crystal & space group & lab value & method & remark & result \\
\hline
trigonal La₂Au₆Sn & #164 & - & DFT (r2SCAN) & - & minimum Au–Sn interatomic distance 2.79 Å; minimum La–Au interatomic distance 3.23 Å \\
monoclinic CsFeP₂S₇ & #5 & - & r2SCAN+rVV10 & - & magnetization M 0.00 μB/atom \\
tetragonal Y₂Ir₄CuGe₃ & #115 & - & DFT (r2SCAN) & - & reflectance at a wavelength of 450 nm 51 %; reflectance at a wavelength of 550 nm 50 %; reflectance at a wavelength of 633 nm 59 %; reflectance at a wavelength of 650 nm 59 % \\
Hf2NiCu3 & P4mm & - & DFT (r2SCAN) & - & colour parameter L* 75; CIE a* 0.00; CIELAB b* -1; CIELAB chroma 1 \\
rhombohedral Ni₂RhIrAl₄ & #166 & - & DFT (r2SCAN) & elastically unstable & second-order elastic constant C11 320 GPa; second-order elastic constant C12 160 GPa; second-order elastic constant C13 119 GPa; second-order elastic constant C33 361 GPa; second-order elastic constant C44 38.1 GPa; second-order elastic constant C14 -57.1 GPa \\
Sc2Au & Pnma & - & DFT (r2SCAN) & - & partial DOS of Sc 3d states at EF per eV and Sc atom 0.64; partial DOS of Au 5d states at EF per eV and Au atom 0.047 \\
tetragonal Rb₄H₂S & #141 & - & r2SCAN+rVV10 & - & valence-band separation Ev1 − Ev2 0.00 eV \\
orthorhombic Ba₂MnUTe₅ & #36 & - & r2SCAN+rVV10 & - & absolute local spin moment on Mn including SOC 4.27 μB; absolute local spin moment on U including SOC 2.13 μB; total spin moment (SOC included) 6.90 μB per formula unit \\
tetragonal SrNiIrB₂ & #119 & - & DFT (r2SCAN) & - & reflectance dip wavelength 440 nm; reflectivity at the dip 34 % \\
orthorhombic SrLa₂Ag₂ & #63 & - & DFT (r2SCAN) & - & volume 30.6 Å³/atom \\
orthorhombic NbV₂B & #63 & - & DFT (r2SCAN) & - & ρλ along the worst axis 23.0 ×10⁻¹⁶ Ω m² \\
Ba3Mg7Ga4 & C2/m & - & DFT (r2SCAN) & - & unscreened Drude ħω_p 2.78 eV; minimum principal-axis bare plasma energy ħω_p,min 2.35 eV; lowest plasmon energy 10.94 eV; plasmonic figure of merit −ε′/ε″ at 633 nm 0.35; solar absorptance αs (opaque) 39 %; light transmittance τv of a 10 nm layer 28 % \\
orthorhombic InTe₂ & #63 & - & r2SCAN+rVV10 & - & volume 30.8 Å³/atom \\
orthorhombic GdY₂Mg₃ZnTl₂ & #38 & - & DFT (r2SCAN) & - & DOS(EF) (with SOC) 0.38 per eV per atom \\
cubic TaFe₄Ga & #216 & - & DFT (r2SCAN) & - & real dielectric function ε1(633 nm) -0.22; absorptive part ε2 of the complex permittivity for 633 nm light 22 \\
tetragonal YSbTe & #129 & - & r2SCAN+rVV10 & - & smallest antimony–antimony separation d_min 3.00 Å; minimum Y–Te interatomic distance 3.14 Å \\
tetragonal Na₅NiO₂S & #123 & - & DFT (r2SCAN) & - & hole effective mass in the ab plane 29 m_e; mh* (∥ c) 32 m_e \\
tetragonal CaZn₃Al₄ & #123 & - & DFT (r2SCAN) & - & interband imaginary permittivity ε″ at 3 eV 25; interband imaginary permittivity ε″ at 5 eV 3.4 \\
triclinic C₂₈H₂₆N₄O₄ & #2 & - & r2SCAN+rVV10 shifted to the HSE06 gap & - & static refractive index n(0) 1.81; ε_inf 3.26; optical constant n at 589 nm 1.89; Δn (long-wavelength limit) 0.465; 589 nm birefringence 0.609; E_onset (direct absorption, α = 1/μm) 3.31 eV \\
monoclinic Bi₂AlTe₂BrCl₄ & #15 & - & r2SCAN+rVV10 & - & average QTAIM atomic volume of Bi 26.4 Å³; average QTAIM atomic volume of Al 4.5 Å³; average QTAIM atomic volume of Te 38.6 Å³; average QTAIM atomic volume of Br 31.9 Å³; average QTAIM atomic volume of Cl 32.9 Å³ \\
monoclinic Ho₃ONSe₂ & #12 & - & DFT (r2SCAN) & 4f levels left out & calculated VBM–CBM gap 2.51 eV \\
Na3EuTi2Nb2O12 & P1 & - & DFT (r2SCAN) & - & electron band mass 14.00 m_e \\
Sr2AlPaO6 & P21/c & - & DFT (r2SCAN) & - & absolute value of eQV_zz/h at the aluminum nucleus 0.353 MHz; max. NQR freq. (Al) 0.097 MHz; main component Vzz of the EFG tensor at Pa -7.23 ×10²¹ V/m²; EFG asymmetry (Pa) 0.78 \\
orthorhombic CaLa₂Zn₂ & #63 & - & DFT (r2SCAN) & - & reflectance at a wavelength of 450 nm 62 %; reflectance at a wavelength of 550 nm 64 %; reflectance at a wavelength of 633 nm 64 %; reflectance at a wavelength of 650 nm 64 % \\
triclinic Nb₃Te₅ & #1 & - & r2SCAN+rVV10 & - & 4d orbital population per Nb atom (occupied states) 4.4; barycentre of the filled part of the Nb 4d band referenced to the Fermi energy -2.45 eV; 5s orbital population per Te atom (occupied states) 1.7; barycentre of the filled part of the Te 5s band referenced to the Fermi energy -11.66 eV; 5p orbital population per Te atom (occupied states) 4.2; barycentre of the filled part of the Te 5p band referenced to the Fermi energy -3.37 eV \\
quartz-type BAsO₄ & #152 & BAsO4 (I-4): bulk modulus = 49 GPa (powder, high-pressure X-ray diffraction) & DFT (r2SCAN) & - & rate of change of the band gap with pressure 43.0 meV/GPa; calculated hydrostatic deformation potential of the gap (dE_g/dlnV) -3.68 eV; calculated direct-gap volume deformation potential aV -4.23 eV; bulk modulus under hydrostatic loading 85.5 GPa \\
tetragonal Ba₂Ga₃Al₄Ge & #115 & - & DFT (r2SCAN) & - & average QTAIM atomic volume of Ba 26.1 Å³; average QTAIM atomic volume of Ga 28.4 Å³; average QTAIM atomic volume of Al 15.3 Å³; average QTAIM atomic volume of Ge 28.9 Å³ \\
RbKPdAs & Ama2 & - & r2SCAN+rVV10 & - & E_f -0.46 eV atom⁻¹ \\
La2Pd4Zn3In & P-4m2 & - & DFT (r2SCAN) & - & minimum Pd–Zn interatomic distance 2.51 Å; minimum Pd–In interatomic distance 2.69 Å; minimum La–Pd interatomic distance 3.26 Å \\
tetragonal KInGe & #129 & - & DFT (r2SCAN) & - & interband imaginary permittivity ε″ at 0.5 eV 2.4; interband imaginary permittivity ε″ at 0.75 eV 2.7; interband imaginary permittivity ε″ at 1 eV 3.9; interband imaginary permittivity ε″ at 1.25 eV 3.4; interband imaginary permittivity ε″ at 1.5 eV 5.4; interband imaginary permittivity ε″ at 2 eV 20 \\
monoclinic Zr₂Pd₃Cu₂ & #12 & - & DFT (r2SCAN) & - & absolute value of eQV_zz/h at the copper nucleus 7.68 MHz; max. NQR freq. (Cu) 4.41 MHz \\
orthorhombic La₃MgNi₃ & #63 & - & DFT (r2SCAN) & - & absorption cross section per particle volume (C_abs/V) for a small sphere immersed in water, 400 to 700 nm 15 μm²/μm³; absorption cross section per particle volume (C_abs/V) for a small sphere immersed in water, 700 to 1350 nm 5.1 μm²/μm³ \\